Simulation summary

## B1 Ga3 In2 P6 (Pmm2, no. 25)
PBE0+SOC results
atomic volume: 20.3 Å^3/atom

## Mo3 Rh1 (Pm-3n, no. 223)
DFT-HSE06 results
density of states within about 0.2 eV of the Fermi energy: 0.742 states/eV per atom

## Cu2 Ni1 Pt1 (Pmmm, no. 47), cell parameters taken from Ru2PtNi
DFT (LDA) results
Fermi-surface average of v_F: 2.517 10⁵ m/s
maximum local spin moment: 0.001 Bohr magnetons

## Al1 Ir1 Rh1 Zn1 (F-43m, no. 216)
PET-MAD-S 1.6 (machine-learned potential) results
polycrystalline P-wave velocity: 5.350 km/s
transverse sound velocity v_t of the polycrystalline aggregate: 3.017 km/s
Debye temperature derived from elastic moduli: 421.0 K

## Al3 Sc2 Zn1 (P6_3/mmc, no. 194)
DFT-HSE06 results
bulk modulus B: 89 GPa

## Co2 Mo1 (Cmcm, no. 63), at 5 GPa
HISS+SOC results
density of states within about 0.2 eV of the Fermi energy: 0.483 states/eV per atom

## NiAs-type AlAs (P63/mmc), +1.2% biaxial strain in the (0001) plane
optB88-vdW results
atomic volume: 19.5 Å^3/atom
experiment: unstrained AlAs (F-43m): volume 22.67 Å³/atom (diffraction)

## Ga2 Sr1 Y1 Zn2 (P-3m1, no. 164)
DFT-r2SCAN results
product of resistivity and electron mean free path along the c direction: 25.20 10⁻¹⁶ Ω m²

## Au1 I3 Rb4 (Cmmm, no. 65), at 6 GPa
r²SCAN+D4 results
calculated bandgap: 3.58 eV

## ordered Cd0.5Zn0.5S0.75Te0.25 (R3m, no. 160)
DFT-PBEsol results
atomic volume: 23.9 Å^3/atom

## Ge4 Si1 Sn1 (Imm2, no. 44), at 1.5 GPa
GFN1-xTB (tight binding) results
remark: without LO-TO splitting
highest-frequency Γ mode without LO–TO splitting: 346 cm-1

## β-elemental tin (I4_1/amd, no. 141)
DFT-r2SCAN results
remark: without LO-TO splitting
highest-frequency Γ mode without LO–TO splitting: 126 cm-1
experiment: highest zone-centre phonon 125.1 cm⁻¹ (beta-Sn, body-centred tetragonal, 300 K, Raman scattering)